First-principles data

Zr₃RhCu₂Al₃ [P6̄2m, hexagonal] was studied in DFT (r2SCAN), where its volume equals 16.8 Å³ per atom.

In experiments on Cu2ZnSnSe4 (I-42m) at ambient pressure, the volume is 22.93 Å³/atom (diffraction). kesterite Cu2ZnSnSe4 [I-4] (at 1.5 GPa) was studied in r²SCAN+rVV10, where its volume equals 22.3 Å³ per atom.

TiGaO₃ [R3̄, rhombohedral] was studied in MACE-MPA-0 (machine-learned potential), where its volume equals 10.4 Å³ per atom.

Experiment gives Ag3In (Pm-3m) a volume of 17.79 Å³/atom (diffraction). Within DFT (r2SCAN), Ag3In [P-6m2] is found to have a volume of 18.9 Å³ per atom.

Within PET-MAD-S 1.6+D3(BJ) (machine-learned potential), Cd₅ZnSe₂S₂Te₂ [Cm, monoclinic] is found to have a volume of 28.0 Å³ per atom.

Cu₃O [P3̄1m, trigonal] (at p = 6 GPa) was studied in HISS, where its volume equals 10.5 Å³ per atom.

Within optPBE-vdW, W2Ge3 [I4/mmm] is found to have a volume of 15.7 Å³ per atom.

CaTi₂Pt₃ [P4/mmm, tetragonal] was studied in DFT (r2SCAN), where its volume equals 17.8 Å³ per atom.

When unstrained HgO (Imm2) is measured, the volume is 16.13 Å³/atom (diffraction). HgO (mercury monoxide) [P3₂21, trigonal] ((112̄0) biaxial strain, ε = +3%) was studied in r²SCAN+D3(BJ), where its volume equals 16.8 Å³ per atom.

Within DFT-PBEsol, InAlSe2 [C2/c] is found to have a volume of 25.2 Å³ per atom.

Na2LiAgAu2C6 [C2] was studied in DFT (r2SCAN), where its volume equals 19.4 Å³ per atom.

Within rVV10, Sn4S7Te [Pm] is found to have a volume of 25.0 Å³ per atom.

Within DFT-PBEsol, YScAg2 [P4/mmm] is found to have a volume of 21.2 Å³ per atom.

In3AlN3As [Pmm2] was studied in vdW-DF3-opt1, where its volume equals 16.9 Å³ per atom.

LaZnPO [R3̄m, rhombohedral] was studied in MACE-MPA-0 (machine-learned potential), where its volume equals 18.6 Å³ per atom.

Sc₂S₂Te [Immm, orthorhombic] ((100) biaxial strain, ε = +1.5%) was studied in DFT (r2SCAN), where its volume equals 25.7 Å³ per atom.

Measurements on SrCO3 (Pnma) find a volume of 12.84 Å³/atom (diffraction). Within WC, SrCO₃ (strontium carbonate) [Imm2, orthorhombic] is found to have a volume of 13.5 Å³ per atom.

Zr₂Al [I4/mcm, tetragonal] was studied in r²SCAN+SOC, where its volume equals 21.0 Å³ per atom.

Sc₂Cd [Cmcm, orthorhombic] was studied in hybrid DFT (HSE06), where its volume equals 23.1 Å³ per atom.

In experiments on GaP (F-43m), the volume is 20.24 Å³/atom (diffraction). Within GFN1-xTB (tight binding), wurtzite GaP [P63mc] is found to have a volume of 22.5 Å³ per atom.

CdSnPAs [Cc, monoclinic] was studied in SevenNet-0 (machine-learned potential), where its volume equals 27.6 Å³ per atom.

Within SG4, VIrCo [P6₃/mmc, hexagonal] ((0001) biaxial strain, ε = +1.5%) is found to have a volume of 12.4 Å³ per atom.

CdZn₂Se₃ [P3m1, trigonal] (at p = 3 GPa) was studied in DFT-PBEsol, where its volume equals 23.1 Å³ per atom.

Within DFT-PBEsol, TiCuZnAl [F4̄3m, cubic] is found to have a volume of 13.9 Å³ per atom.